Simulation summary

NiFe [P4₂/mmc, no. 131], started as Pmmm | HISS | net moment: 1.88 μB/atom; vs experiment: NiFe (alloy, Fm-3m): saturation moment per atom 1.64 μB (magnetic induction)
MgV₃Fe₈ [R3m, no. 160] | BEEF-vdW (remark: doubtful) | net moment: 0.80 μB/atom
manganese antimonate [P-31m, no. 162] | r2SCAN+SOC | net moment: 0.56 μB/atom; vs experiment: saturation moment per atom 0.5444 μB (powder, in a saturating field, 2.4 K, pulsed-field magnetisation up to 25 T)
MnCdAl₂ [I4/mmm, no. 139] | PBEsol+SOC | net moment: 0.00 μB/atom
Sc₄CoAg₃ [P4/mmm, no. 123], +3.6% uniaxial strain along [001] | DFT (PBEsol) | net moment: 0.05 μB/atom
MgRuCo₂C [P4/mmm, no. 123], +3% biaxial strain in the (001) plane | DFT (PBEsol) | net moment: 0.39 μB/atom
RbCrTeO6 [P312], at 15 GPa | mBJ | net moment: 0.11 μB/atom
RhNi3Cu4 [I4/mmm], at 15 GPa | r2SCAN+rVV10 | net moment: 0.25 μB/atom
InSnCrCl₆ [P3, no. 143], +3% shear strain between [1-100] and [11-20] | hybrid DFT (HSE06) | net moment: 0.33 μB/atom
GdCoPbSi₂ [Aem2, no. 39] | HISS | net moment: 1.37 μB/atom
Fe₂NiIrGe₈ [Immm, no. 71] | hybrid DFT (HSE06) | net moment: 0.15 μB/atom
RbKMnF6 [F-43m], spins tetrahedral | hybrid DFT (HSE06) | net moment: 0.00 μB/atom
Hf₂ZrCo₃ [P4/mmm, no. 123] | DFT (r2SCAN) (remark: doubtful) | net moment: 0.49 μB/atom
Co₄ZnSi₃ [R3, no. 146], -1.6% biaxial strain in the (0001) plane | DFT (PBEsol) | net moment: 0.16 μB/atom
MnRu2Li [R-3m], at 3 GPa | DFT (PBEsol) | net moment: 0.00 μB/atom
FeCoSn [P3m1, no. 156] | DFT (PBEsol) | net moment: 1.00 μB/atom; vs experiment: FeCoSn (P63/mmc): saturation moment per atom 0.98 μB (polycrystal, 5 K, SQUID magnetometry)
MnTiVO4 [Cm], +1.6% biaxial strain in the (010) plane, other dimensions held | DFT (PBEsol) | net moment: 0.38 μB/atom
Ni₇Pd₂ [P-62m, no. 189] | WC | net moment: 0.58 μB/atom
Cu₄CoSi₂S₇ [C2, no. 5] | DFT (r2SCAN) (remark: not the ground state) | net moment: 0.21 μB/atom
MnS₆F₂ [C2/m, no. 12], -2.4% biaxial strain in the (010) plane | rev-vdW-DF2 | net moment: 0.56 μB/atom
Ir₃Ga [Fm-3m, no. 225] | vdW-DF-cx | net moment: 0.01 μB/atom
Co₂Pt [Cmcm, no. 63], spins 90° spiral | DFT (r2SCAN) | net moment: 0.00 μB/atom
MoO2 [Pa-3], +1.2% shear strain between [001] and [110] | DFT (PBEsol) | net moment: 0.61 μB/atom
HoBi₂O₄Cl [P4/mmm, no. 123] | LDA+U+SOC | net moment: 0.48 μB/atom